DFT results

## CdSc2S4 [Fd-3m, cubic]
BLYP results
a-axis length: 10.984 Å
experiment: a = 10.733 Å (spinel)

## skutterudite iridium triarsenide
OFR2 results
a-axis length: 8.488 Å
experiment: a = 8.467 Å

## zinc-blende BeS [F-43m]
r2SCAN0 results
a-axis length: 4.856 Å
experiment: a = 4.85 Å (zincblende, 298 K)

## B2 PdAl
r2SCAN+rVV10 results
a-axis length: 3.044 Å
experiment: a = 3.036 Å (CsCl type, high-temperature phase)